{"formula": "Sc2Zn2Si", "sg": "C2/m, No. 12", "xc": "r2SCAN", "computed E_gap [eV]": 0.0}
{"formula": "G-phase Ti6Ni7Al16", "case": "neutral vacant nickel site (Va_Ni) (site 2 of 2), 29-atom supercell", "xc": "r2SCAN", "density of electronic states g(E) within roughly 0.4 eV on either side of the Fermi level [states/eV per atom]": 0.409}
{"formula": "Al2BP2As", "sg": "P3m1, No. 156", "case": "(11-20)-oriented surface, 7.4 Å thick film", "xc": "HSE06", "E_vac − E_VBM [eV]": 5.8}
{"formula": "CuZnBi", "case": "tin-on-bismuth substitution (Sn_Bi) in a sheet, site fraction 1/8", "xc": "SevenNet-0 (machine-learned potential)", "ΔE_sub [eV]": 0.1}
{"formula": "LaCoGa6", "sg": "P4/mmm, No. 123", "case": "neutral gallium-on-lanthanum antisite defect (Ga_La), 32-atom supercell", "xc": "r2SCAN+rVV10", "density of electronic states g(E) within roughly 0.4 eV on either side of the Fermi level [states/eV per atom]": 0.450}
{"formula": "NbS2Br2", "sg": "C2/m, No. 12", "case": "two-dimensional (2D) nanosheet, 3 ML", "xc": "r2SCAN+D3(BJ)", "electron affinity χ [eV]": 4.1}
{"formula": "Pt6Cu2Zn", "sg": "Fmmm, No. 69", "xc": "r2SCAN+SOC", "density of electronic states g(E) within roughly 0.4 eV on either side of the Fermi level [states/eV per atom]": 0.775}
{"formula": "L12 NbRh3", "case": "tantalum-on-rhodium substitution (Ta_Rh), Ta doping level: 16.7%", "xc": "HSE06", "density of electronic states g(E) within roughly 0.4 eV on either side of the Fermi level [states/eV per atom]": 0.487}
{"formula": "TiAu3Zn2", "sg": "P4/mmm, No. 123", "case": "copper-on-zinc substitution (Cu_Zn), site fraction 1/8", "xc": "r2SCAN", "ΔE_sub [eV]": 0.3}
{"formula": "Ag2Cu4O7F", "sg": "P1", "case": "close pair", "xc": "SevenNet-0 (machine-learned potential)", "pair interaction energy (negative = attractive) [eV]": -0.104}
{"formula": "Y5Au4Al", "sg": "P4/mmm, No. 123", "xc": "PET-OMat-S (machine-learned potential)", "lowest zone-centre optic mode frequency (negative when imaginary) [cm^-1]": 31.41}
{"formula": "Al2AsN", "sg": "Cm, No. 8", "xc": "TPSS", "strong-absorption onset (α = 10 μm⁻¹) [eV]": 2.665, "spectral reflectance at 589 nm [%]": 30.29, "real refractive index (589 nm)": 3.446, "optical constant k at λ = 589 nm": 0.092, "real refractive index (193 nm)": 1.948, "optical constant k at λ = 193 nm": 2.145}
{"formula": "ordered In0.625Al0.375As", "sg": "Cm, No. 8", "case": "zinc-on-aluminum substitution (Zn_Al) (site 2 of 3), site fraction 1/6", "xc": "r2SCAN", "ΔE_sub [eV]": 1.2}
{"formula": "Y2Au3AgGa4", "sg": "P-4m2, No. 115", "case": "neutral gold-on-gallium antisite defect (Au_Ga) (site 3 of 3), 30-atom supercell", "xc": "HISS", "density of electronic states g(E) within roughly 0.4 eV on either side of the Fermi level [states/eV per atom]": 0.353}
{"formula": "Hf5RuZn4", "sg": "P4/mmm, No. 123", "xc": "HSE06", "computed highest occupied to lowest unoccupied eigenvalue gap [eV]": 0.000}
{"formula": "TiNbSb", "sg": "I4mm, No. 107", "case": "(100)-oriented surface, 3.5 Å thick film", "xc": "r2SCAN", "density of electronic states g(E) within roughly 0.2 eV on either side of the Fermi level [states/eV per atom]": 0.834}
{"formula": "half-Heusler HfPtPb", "sg": "F-43m, No. 216", "xc": "PET-MAD-S 1.6 (machine-learned potential)", "average volume per atom [Å^3/atom]": 22}
{"formula": "RhAsTe", "sg": "P213", "case": "(001) surface, 6.2 Å film", "xc": "vdW-DF-cx", "remark": "doubtful: it includes the strain energy of another functional's geometry", "surface formation energy [J/m²]": 1.2}
{"formula": "Hf4In2BN", "sg": "P-3m1, No. 164", "case": "lead-on-indium substitution (Pb_In), site fraction 1/8", "xc": "HSE06", "density of electronic states g(E) within roughly 0.4 eV on either side of the Fermi level [states/eV per atom]": 0.292}
{"formula": "BaBiS2F", "sg": "P4/nmm, No. 129", "case": "(101)-oriented surface, 11.8 Å thick film", "xc": "vdW-DF3-opt1", "electron affinity χ [eV]": 4.0}
{"formula": "Li3MgO", "sg": "R-3m, No. 166", "xc": "PBEsol", "density of electronic states g(E) within roughly 0.4 eV on either side of the Fermi level [states/eV per atom]": 0.405}
{"formula": "BaPtIn2", "sg": "Cmcm", "case": "(110) surface, 8.4 Å film", "xc": "MVS", "density of electronic states g(E) within roughly 0.2 eV on either side of the Fermi level [states/eV per atom]": 0.495}
{"formula": "Ni2Mo3O8", "sg": "P6_3mc, No. 186", "xc": "HISS", "computed maximum gap around the Fermi energy [eV]": 3.500, "computed highest occupied to lowest unoccupied eigenvalue gap [eV]": 3.500, "max. atomic spin moment m_s [Bohr magnetons]": 1.772, "expt.": "band gap 1.7 eV (polar hexagonal A2Mo3O8 (kamiokite type), single crystal, optical transmittance), ordered moment 1.47 μB (hexagonal, polar honeycomb M2Mo3O8 type, single crystal, for Ni, 2 K, single-crystal neutron diffraction)"}
{"formula": "Ni3Si4", "sg": "C2/m, No. 12", "case": "(010)-oriented surface, 9.0 Å thick film", "xc": "AM05", "density of electronic states g(E) within roughly 0.2 eV on either side of the Fermi level [states/eV per atom]": 0.432}